[BEEF-vdW] Pt3W2 (I4/mmm): theoretical band gap = 0.00 eV
[PBEsol] Ni2CoFeB4 (Pm): theoretical band gap = 0.00 eV
[HSE06] PbGeIn2F10 (C2): theoretical band gap = 4.56 eV
[HSE06] Hg2SrBaSb2 (P-3m1), at 2 GPa: theoretical band gap = 0.00 eV
[r2SCAN] TiW2Al5 (P4/mmm), +1% uniaxial strain along [110], other dimensions held: theoretical band gap = 0.00 eV
[HSE06] zirconium monotelluride (ZrTe) (F-43m): theoretical band gap = 0.00 eV
[r2SCAN] Al4Cu3Ru (P4/mmm): theoretical band gap = 0.00 eV
[HSE06] hcp cobalt, -1.6% [1-100] uniaxial strain: theoretical band gap = 0.00 eV [measured: unstrained Co (P63/mmc): band gap 0 eV (a metal, no gap)]
[HSE12] SrGeBr6 (Fm-3m): theoretical band gap = 1.72 eV
[evGW0@r2SCAN] GaRbBr6 (P1): theoretical band gap = 5.48 eV
[HSE06] Sr3SiO (Imma), +1% equibiaxial strain in (100): theoretical band gap = 0.63 eV [measured: unstrained Sr3SiO (Pnma): band gap 0.84 eV (powder, diffuse reflectance)]
[HSE06] NiPt2Si3 (R3m), -1% equibiaxial strain in (11-20): theoretical band gap = 0.00 eV
[HSE06] PtCo3Ni (R3m), +0.75% uniaxial strain along [010]: theoretical band gap = 0.00 eV
[r2SCAN] Co3Nb (I4/mmm): theoretical band gap = 0.00 eV
[PBEsol] Co3Ru (P-6m2): theoretical band gap = 0.00 eV
[r2SCAN] Sr3BaO3 (Ima2): theoretical band gap = 0.53 eV
[PBEsol] C11b molybdenum digermanide, +1.6% [110] uniaxial strain: theoretical band gap = 0.00 eV [measured: unstrained MoGe2 (phase not stated): band gap 0 eV (metallic, no gap)]
[LDA] MoRuCo (Amm2), +1% biaxial strain in the (001) plane: theoretical band gap = 0.00 eV
[GW (G₀W₀@PBEsol)] AgPt (Pm-3m): theoretical band gap = 0.00 eV
[MS2] InSrPbSbO6 (F-43m): theoretical band gap = 2.00 eV
[HSE06] Ga2ZnCu (Cmcm), -3% (010) biaxial strain, out-of-plane dimension fixed: theoretical band gap = 0.00 eV
[HSE06] TaMnSe3 (P2_1/m), at 4 GPa: theoretical band gap = 0.00 eV
[PBEsol] Ta2HfC (Cmcm): theoretical band gap = 0.00 eV
[M06-SX] Fr2NiH4 (I4/mmm), on the lattice of Fr2PtH4: theoretical band gap = 2.76 eV
[HSE06] CrMg4STe4 (I-4): theoretical band gap = 1.48 eV
[HSE06] IrNbPb2O6 (Fm-3m): theoretical band gap = 2.05 eV
[evGW@r2SCAN] GeSiCSn (I212121), +1% uniaxial strain along [010]: theoretical band gap = 0.91 eV
[PBEsol] K2CdSnI6 (R3), -1% biaxial strain in the (0001) plane: theoretical band gap = 1.11 eV
[HSE06+D3] Bi3SbSeTe5 (R3m), at 0.5 GPa: theoretical band gap = 0.70 eV
[r2SCAN] NiLu2O4 (Fmmm): theoretical band gap = 1.38 eV
[HSEsol] Ta2SrCa3O9 (P-3m1): theoretical band gap = 4.52 eV
[HSE06] CoRuCu10 (Cm), Cm order: theoretical band gap = 0.00 eV